lanthanum aluminum germanide (I41md, #109), +3.6% (001) biaxial strain by r2SCAN meta-GGA → density of electronic states g(E) within roughly 0.2 eV on either side of the Fermi level 0.269 states/eV per atom, direction-averaged Drude plasma frequency 2.203 eV, ⟨ρλ⟩ (orientational average) 53.79 10⁻¹⁶ Ω m², ab-plane ρ × λ 45.09 10⁻¹⁶ Ω m², ρλ along the c-axis 87.58 10⁻¹⁶ Ω m², E_strained − E_unstrained 21.90 meV/atom
CaZn2As2 (P-3m1, #164), under 4 GPa pressure by DFT (PBEsol) → a-axis lattice constant 4.059 Å, c lattice constant 6.757 Å, crystallographic density Dx 5.524 g/cm^3, average distance from each atom to its closest neighbor 2.556 Å, minimum distance from Ca to its nearest neighbors 2.904 Å, longest center-to-vertex distance in the Ca coordination polyhedron 2.904 Å [experiment: CaZn2As2 (CaAl2Si2 type, P-3m1) at ambient pressure: density 5.06 g/cm³ (X-ray density, X-ray diffraction); CaZn2As2 (P-3m1) at ambient pressure: a = 4.162, c = 7.01 Å (diffraction)]